Simulation summary

We ran HSE06 on Ga3SbP2 (Cc) and found that its calculated smallest direct gap is 1.74 eV and its crystal density is 4.75 g cm⁻³. Experimentally, Ga3SbP2 (alloy, F-43m) has a band gap of 1.65 eV (film). When BaEuSiO4 (Pnma) is calculated with r²SCAN, the calculated smallest direct gap is 0.85 eV. When TiOF2 (Cc) is calculated with HSE06, the calculated smallest direct gap is 4.81 eV. We ran HSE06 on TiS3 (P2_1/m) and found that its calculated smallest direct gap is 1.10 eV. Experimentally, TiS3 (P21/m) has a band gap of 0.9 eV (77 K, photocurrent spectroscopy). When KAlBr4 (I4_1/a) is calculated with HSE06, the calculated smallest direct gap is 5.24 eV. When Tl3In2Cl7 (R3) is calculated with HSE06, the calculated smallest direct gap is 3.43 eV. When ZnMnO2 (P3m1) is calculated with r2SCAN+U, the calculated smallest direct gap is 0.79 eV. We ran HSE06 on mullite-type Bi2Al4O9 and found that its calculated smallest direct gap is 4.07 eV. When olivine-type Mg2SnSe4 is calculated with HSE06, the calculated smallest direct gap is 2.40 eV and the crystal density is 4.52 g cm⁻³. We ran r2SCAN+rVV10 on Ba(SeH)I (P2_12_12_1) and found that its calculated smallest direct gap is 3.31 eV. When Rb2CdGe4 (Imm2) is calculated with HSE06, the calculated smallest direct gap is 1.91 eV. When BiSiTe3 (R-3) is calculated with HSE06, the calculated smallest direct gap is 1.29 eV. Measurements on BiSiTe3 (R-3) find a band gap of 0.25 eV (infrared absorption edge).